Computed values

[MACE-MPA-0 (machine-learned potential)] InCo6O8 (space group No. 225) (remark: without LO-TO splitting): highest zone-center phonon = 430 cm-1
[DFT (PBEsol)] ordered Mg0.4Zn0.6O (space group No. 44), -4.5% (001) biaxial strain, out-of-plane dimension fixed (remark: doubtful): hole mass (harmonic mean over directions) = 0.838 m_e
[r2SCAN+D3(BJ)] C12H4P2Se2 (space group No. 2), 4 GPa: volume = 11.8 Å³/atom
[r2SCAN meta-GGA] CdAg (space group No. 221), +0.75% equibiaxial strain in (001): lowest optical phonon at the zone centre (negative if imaginary) = 126.9 cm⁻¹
[vdW-DF-cx] HgPb3Te4 (space group No. 123) (remark: doubtful: the average over energy may be far from the value at the Fermi level itself, and can even change the other way): density of states within about 0.2 eV of the Fermi level = 0.343 states/eV per atom
[r2SCAN meta-GGA] Ti2LuYO6 (space group No. 164), constrained to the YLuAl2O6 lattice: mean distance to the nearest neighbour = 1.978 Å, mean distance from the Ti site to its 5 nearest neighbours = 1.947 Å
[HSE06 hybrid DFT] SiO2 (space group Ia-3d), -0.75% biaxial strain in the (111) plane: calculated smallest direct gap = 7.430 eV [lab value: unstrained SiO2 (P42/mnm): optical gap = 8.75 eV (single crystal, 290 K, optical absorption threshold)]
[MS-B86bl] Ni5Co (space group No. 189): density of states within about 0.2 eV of the Fermi level = 1.301 states/eV per atom, spin polarisation near the Fermi level = -76.44 %, largest spin moment on one atom = 1.967 μB